DFT results

When a Nb6Si5(101) slab (space group Ibam, orthorhombic) is calculated with r2SCAN meta-GGA, the work function is 4.09 eV.
When AgCuNiSnO4 (space group P2/m, monoclinic) is calculated with r2SCAN meta-GGA, the site magnetic moment (max.) is 1.63 μB, the magnetisation μ_0M is 0.00 T and the FM stabilisation energy against the most favourable competing order is -7 meV per magnetic atom.
When RbNa2AsO4 (space group I-42m, tetragonal) is calculated with r2SCAN meta-GGA, the theoretical density is 3.60 g/cc, the energy relative to the most stable decomposition products is 1 meV per atom and the cohesive energy per atom is 4.01 eV atom⁻¹.
When BiInTe (space group P3m1, trigonal) is calculated with r2SCAN+rVV10, the modulus of rigidity is 12 GPa and the Young's modulus (Y) is 32 GPa.
When Rb2S (space group Pnma, orthorhombic) is calculated with rev-vdW-DF2, the calculated energy gap is 1.99 eV.
When K2Ta15O32 (space group R-3) is calculated with r2SCAN meta-GGA, the net transport spin polarization along the majority-spin direction is -100 %, the smallest unscreened plasma frequency for any polarisation direction is 0.05 eV, the intraband plasma frequency maximised over crystal directions is 0.47 eV, the ρλ is 266.0 10⁻¹⁶ Ω m², the ρ_0λ along the optimal transport axis is 180.3 10⁻¹⁶ Ω m² and the rms Fermi velocity is 0.64 10⁵ m/s.
We ran r2SCAN meta-GGA on CuIn3Sb2Te2 (space group P-4m2, tetragonal) and found that its formation enthalpy is -0.30 eV atom⁻¹.
We ran HSE06 hybrid DFT on YIn3N4 (space group Cm, monoclinic) (temperature: 300) and found that its largest eigenvalue of the κ_l tensor at room temperature (HSE06 + BTE) is 57.88 W/(m K), its Tr(κ_L)/3 of the isotope-pure crystal at room temperature from the phonon Boltzmann equation with HSE06 is 49.02 W/(m K), its relative contribution of four-phonon processes to the scattering of heat-carrying modes at room temperature, from the Boltzmann transport equation with HSE06 is 5.0 %, its phonon mean free path at 50% cumulative lattice thermal conductivity at room temperature (BTE, HSE06) is 111.0 nm, its κ_ph(300 K) along a from HSE06 Boltzmann transport calculations is 46.98 W/(m K) and its b-axis lattice thermal conductivity at room temperature (HSE06, phonon BTE) is 57.88 W/(m K).
We ran Boltzmann equation in r2SCAN+U, with Mg's mass set to 40.1 on MgMo2O4 (space group Fd-3m, cubic) (temperature: 300, mass of: Mg, mass: 40.1) (remark: without scattering by spins) and found that its average lattice thermal conductivity at room temperature (BTE, r2SCAN+U) with the atomic mass of one element changed is 31.41 W/(m K), its κ_L along the highest-κ_L direction with one element's mass modified (BTE, r²SCAN+U, 300 K) is 31.41 W/(m K), its smallest principal value of the lattice thermal conductivity tensor at room temperature from the Boltzmann transport equation with r²SCAN+U and a modified mass for one element is 31.41 W/(m K), its ratio of κ_ph in the most conductive direction to that in the least conductive at room temperature with one element assigned a different mass (BTE, r2SCAN with Hubbard U) is 1.00, its isotopically pure κ_lat at room temperature (orientational average, phonon BTE, r²SCAN+U, mass substitution on one element) is 33.64 W/(m K) and its κ_L along a at room temperature (r2SCAN+U BTE, one element's mass changed) is 31.41 W/(m K).
When SiTeS (space group C2/m, monoclinic) is calculated with r2SCANh, the calculated energy gap is 2.23 eV.
We ran r2SCAN+rVV10 on La8Nb7VO32 (space group P2, monoclinic) and found that its modulus of rigidity is 44 GPa and its Young's modulus (Y) is 116 GPa.
We ran r2SCAN meta-GGA on HgO (space group Pm-3m, cubic) and found that its net transport spin polarization along the majority-spin direction is 0.00 %, its smallest unscreened plasma frequency for any polarisation direction is 2.14 eV, its intraband plasma frequency maximised over crystal directions is 2.14 eV, its ρλ is 48.4 10⁻¹⁶ Ω m², its ρ_0λ along the optimal transport axis is 48.4 10⁻¹⁶ Ω m² and its resistivity–mean free path product along the least favorable axis is 48.4 10⁻¹⁶ Ω m².
When Zn2TeSe (space group R3m) is calculated with strained cells' stresses (r2SCAN+rVV10), the longitudinal elastic constant c_l (input to AMSET) is 94 GPa.
When Sr7Sn3O2 (space group Cmmm, orthorhombic) is calculated with r2SCAN meta-GGA, the formation enthalpy is -1.45 eV atom⁻¹.
When TaPd2 (space group Immm, orthorhombic) is calculated with Ziman's formula (on r2SCAN's electron-phonon coupling, with PBEsol's spin-orbit correction), the phonon-limited TCR at room temperature (r2SCAN, including any SOC correction) is 0.351 % per K.
We ran Meep, on PBEsol on Y2Zn17 (space group R-3m, rhombohedral) (gap: HSE06, wavelength: 248, period: 100, width: 30, height: 150) and found that its polarization extinction ratio (PER) of the wire grid at 248 nm is 21.4 dB and its wire grid polarizer transmission (248 nm) is 58 %.
When orthorhombic perovskite LaScO3 is calculated with HSE06 hybrid DFT, the calculated smallest direct band-gap energy E_g,dir is 5.86 eV and the calculated energy gap including spin-orbit interaction is 5.84 eV. Measurements on it find a band gap of 6.0 eV (onset of optical conductivity).
When CuAl3Sb2Se2 (space group P-4m2, tetragonal) is calculated with HSE06 hybrid DFT, the average volume per atom is 25.5 Å^3/atom.
We ran r2SCAN meta-GGA on InAlP2 (space group P-4m2) and found that its modulus of rigidity is 42 GPa and its Young's modulus (Y) is 107 GPa.
When Li2TiTeO6 (space group Pnn2, orthorhombic) is calculated with r2SCAN+rVV10, the formation enthalpy is -2.24 eV atom⁻¹.
We ran r2SCAN, for one domain at 0 K on Bi2ZnB2O7 (space group Pba2, orthorhombic) and found that its magnitude of the longitudinal piezoelectric coefficient d_33 along c is 0.4 pC/N.
We ran r2SCAN meta-GGA on Ti3Sn2O10 (space group Cmm2, orthorhombic) and found that its theoretical density is 5.40 g/cc, its energy relative to the most stable decomposition products is 36 meV per atom and its cohesive energy per atom is 5.97 eV atom⁻¹.
We ran r2SCAN+rVV10 on NaInTe2 (space group I-42d, tetragonal) (remark: without LO-TO splitting) and found that its highest phonon wavenumber at q = 0 (without LO–TO splitting) is 178 cm⁻¹.
When a (10-14) slab of pilsenite (Bi4Te3) is calculated with DFT-LDA, the surface energy is 0.48 J m⁻².
We ran r2SCAN meta-GGA on a Zn3Zr2O7(001) slab (space group Cmc2_1, orthorhombic) and found that its surface energy is 1.33 J m⁻².
When MgIn2S4 (space group P4_122, tetragonal) is calculated with r2SCAN+rVV10, the magnetic moment is 0.00 μB/atom.
When YNbPt6 (space group P4/mmm, tetragonal) is calculated with Eliashberg theory (on r2SCAN's linear response, with PBEsol's spin-orbit correction), the linear specific heat coefficient γ_el (r2SCAN, incl. any SOC correction) is 3.66 mJ/(mol K²), the anisotropic Eliashberg T_c (r2SCAN, with any spin-orbit correction) is 0.0 K, the λ is 0.10, the superconducting transition temperature from isotropic Eliashberg theory is 0.0 K, the electron–phonon coupling constant times mean square phonon energy (r2SCAN, including any spin–orbit correction) is 28 meV² and the r2SCAN logarithmically averaged phonon energy ħω_log, with the spin-orbit coupling correction if any is 14.8 meV.
We ran r2SCAN meta-GGA on a TcFe6Si(001) slab (space group Cmmm, orthorhombic) and found that its surface energy is 2.29 J m⁻².
When In4Te3 (space group Pnnm, orthorhombic) is calculated with HSEsol, the calculated smallest direct band-gap energy E_g,dir is 0.53 eV, the theoretical density is 6.38 g/cc and the energy relative to the most stable decomposition products is 11 meV per atom. Measurements on it find a band gap of 0.46 eV.
When La2GaP (space group Cmcm, orthorhombic) is calculated with Boltzmann equation in the hybrid HSE06 (remark: without scattering by electrons; metallic, and in good metals electrons carry most of the heat; the lattice part leaves out scattering by electrons, so may be too high), the r²SCAN Wiedemann-Franz electronic thermal conductivity κ_el at room temperature is 8.30 W/(m K), the highest-to-lowest directional ratio of lattice thermal conductivity κ_l at room temperature obtained by solving the BTE with HSE06 is 2.32, the HSE06-BTE phonon thermal conductivity at room temperature, minimised over all directions is 2.23 W/(m K), the average lattice thermal conductivity at room temperature from the Boltzmann transport equation (HSE06) is 3.94 W/(m K) and the average lattice thermal conductivity at room temperature for a grain size of 20 nm (HSE06) is 1.65 W/(m K).
We ran AMSET (on r2SCAN's bands) on InGa2Te3 (space group C2/m) and found that its photodiode electron mobility μ_n is 166.8 cm² V⁻¹ s⁻¹ and its μ_h (photodiode) is 59.2 cm² V⁻¹ s⁻¹.
We ran r2SCAN meta-GGA on Nb5Bi (space group Cmmm, orthorhombic) and found that its modulus of rigidity is 36 GPa and its Young's modulus (Y) is 102 GPa.